DFT results

a (11-20)-oriented Co2NbScSb2 surface (R3m) (8.3 Å thick film) was studied in PBE (remark: doubtful: it includes the strain energy of another functional's geometry), where its surface energy γ equals 1.61 J/m².
Within PBEsol, Bi substituting for Cr in CrMn2Te3 (P-1) (1 in 4) is found to have an a of 4.036 Å, a b lattice parameter of 6.288 Å, a unit-cell parameter c of 10.87 Å, a mean dopant-site bond length (CN = 8) of 3.098 Å and a ΔV_atom/V_atom of 7.819 %.
A freestanding sheet of VOF (Pmmn) (1 layer thick) was studied in PBE+D3(BJ), where its WF equals 5.45 eV.
Experiment gives Al2GaN3 (alloy, P63mc) a band gap of 4.87 eV (film, optical transmittance and reflectance). A neutral nitrogen vacancy defect (v_{N}) (next to 1 Al and 3 Ga) in Al2GaN3 (P3m1) (24-atom simulation cell) was studied in PBE, where its theoretical largest energy gap near the Fermi level equals 1.742 eV and its theoretical energy gap between occupied and unoccupied states equals 0.000 eV.
As measured, Al2YGe2 (P-3m1) has a volume of 20.52 Å³/atom (diffraction). Within PBEsol, Al2YGe2 (P-3m1) is found to have a volume of 20.4 Å³/atom.
Within HSE06, a (100)-oriented Al5P4As surface (I-4) (13.2 Å thick film) is found to have a theoretical energy gap of 1.04 eV.
Bi4S4BrCl3 (Pm) was studied in PBE+D3, where its hole eff. mass (directional harmonic avg.) equals 0.722 m_e.
Measurements on the (10-10) surface of ZnO (P63mc) find an ionisation energy of 7.82 eV ((10-10) face). Within PBE+D3(BJ)+U, a (10-10)-oriented ZnO surface (8.4 Å thick film) is found to have an ionization potential of 6.19 eV.
Fe substituting for Co (site 2 of 2) in LiCo2O4 (P2/m) (12.5% Fe) was studied in r2SCAN, where its electronic DOS in a window of about ±0.4 eV centered on the Fermi energy equals 0.321 states/eV per atom, its spin polarisation near the Fermi level equals -71.76 %, its total magnetic moment per cell equals 4.996 μ_B and its largest local spin magnetic moment μ_spin equals 2.271 μ_B.
Measurements on bulk ThOS (P4/nmm) find a band gap of 2.22 eV (single crystal, single-crystal optical absorption). a (100)-oriented ThOS surface (P4/nmm) (9.8 Å thick film) was studied in HSE06, where its theoretical energy gap equals 2.92 eV.
Within PBEsol, sulfur-site phosphorus (P_{S}) (site 2 of 2) in Mg5S4Se (I-4m2) (doped with 25% phosphorus) is found to have an a of 3.921 Å, a unit-cell parameter c of 30.67 Å, a mean dopant-site bond length (CN = 4) of 2.594 Å and a ΔV_atom/V_atom of 1.532 %.
Within PBE+D3(BJ), the neutral tellurium self-interstitial (Te_{i}) in Ga2In2Se3Te (P3m1) (32-atom cell, chemical potentials of the pure elements) is found to have an E_f of 1.93 eV.
Within LDA, a (001)-oriented RbF surface (Fm-3m) (5.5 Å thick film) is found to have an ionization potential of 5.99 eV.
Within rVV10, a freestanding sheet of SnTiSe4 (P2/m) (number of layers: 2) is found to have an average nearest-neighbor distance ⟨dNN⟩ of 2.627 Å, a thickness between the outermost atoms of 9.366 Å and a mean layer spacing of 6.146 Å.
a (0001)-oriented InScO3 surface (R-3) (4.8 Å thick film) was studied in LDA, where its ionization potential equals 5.82 eV.
Within PBE, the (0001) surface of Lu (P63/mmc) (10.7 Å film) is found to have an electronic DOS in a window of about ±0.2 eV centered on the Fermi energy of 1.956 states/eV per atom.